When ordered Hf₀.₅Zr₀.₅S₁.₇₅Te₀.₂₅ (Cm) is calculated with SCAN+rVV10, the density of states within about 0.4 eV of the Fermi level is 0.148 states/eV per atom.

We ran r2SCAN+D3(BJ) on ZrTiSe4 (P2/m) and found that its mean distance from Se to its 3 nearest neighbours is 2.622 Å.

When Hf₂Ti₂Fe₃Ir (P4mm) (2 + 2 superlattice) is calculated with BEEF-vdW, the calculated band gap is 0.00 eV.

We ran PET-OMAD-S (machine-learned potential) on ordered Ba₀.₅Sr₀.₅O (P-3m1) (2 + 2 superlattice) and found that its volume is 18.3 Å³ per atom.

When BaSrCa₄SeTe₅ (C2/m) (2 + 2 superlattice) is calculated with r²SCAN, the hole mass (harmonic mean over directions) is 0.391 m_e.

When PtAuAg₂ (R-3m) (2 + 2 superlattice) is calculated with r²SCAN, the density is 15.11 g/cm³, the mean distance to the nearest neighbour is 2.850 Å, the lattice constant a is 2.850 Å, the lattice constant c is 56.96 Å, the mean distance from Au to its 12 nearest neighbours is 2.886 Å and the mean distance from Pt to its 12 nearest neighbours is 2.851 Å.

We ran PET-OMat-S (machine-learned potential) on Mo₄IrRhCo₂ (P4/mmm) (1 + 1 superlattice) and found that its shear modulus (Hill average) is 114.4 GPa, its Young's modulus (Hill average) is 298.6 GPa, its Poisson's ratio (Hill average) is 0.305, its longitudinal speed of sound in a polycrystal is 5.860 km/s, its transverse speed of sound in a polycrystal is 3.104 km/s and its elastic Debye temperature is 429.3 K.

When tetragonal perovskite barium titanate is calculated with GGA-PBEsol, the lattice constant a is 3.959 Å, the lattice constant c is 4.037 Å, the density is 6.119 g/cm³, the mean distance to the nearest neighbour is 2.089 Å and the mean distance from Ti to its 6 nearest neighbours is 1.995 Å. In the lab, it shows a = 4.01 Å and a density of 6 g/cm³ (300 K).

When SnSe2 (I-42d) is calculated with SevenNet-0 (machine-learned potential) (remark: doubtful: it relaxed to a cell whose proportions differ from the given one's by over 8%), the volume is 33.3 Å³ per atom. Measurements on SnSe2 (P-3m1) find a volume of 25.64 Å³/atom (diffraction).

When 3R-tungsten diselenide (R3m) is calculated with GFN1-xTB (tight binding) (remark: doubtful: it relaxed to a cell whose proportions differ from the given one's by over 8%), the bulk modulus is 54 GPa. As measured, WSe2 (P63/mmc) has a bulk modulus of 72 GPa.

When Ti2TaMoGeSi (Pm) (2 + 2 superlattice) is calculated with r²SCAN, the mean distance from Ta to its 5 nearest neighbours is 2.671 Å and the mean distance from Mo to its 5 nearest neighbours is 2.611 Å.

We ran r²SCAN on Sc4Zn2SeS (Amm2) (1 + 1 superlattice) and found that its volume is 19.3 Å³ per atom.

We ran LAK on ordered CrCoSi₀.₅Ge₀.₅ (P-6m2) (3 + 3 superlattice) and found that its density of states within about 0.4 eV of the Fermi level is 0.522 states/eV per atom, its spin polarisation near the Fermi level is 12.68 % and its largest spin moment on one atom is 2.776 μB.

When TiNb₂Cd (P4₂/mmc) is calculated with r2SCAN+D3(BJ)-ATM, the density of states within about 0.4 eV of the Fermi level is 1.171 states/eV per atom.

When Eu₂Li₂Te₂HF (P2₁/m) (2 + 2 superlattice) is calculated with GGA-PBEsol, the volume is 20.1 Å³ per atom.

We ran HSE on SnPbSb₂O₄ICl (Cm) (2 + 2 superlattice) (remark: doubtful) and found that its hole mass (harmonic mean over directions) is 1.130 m_e.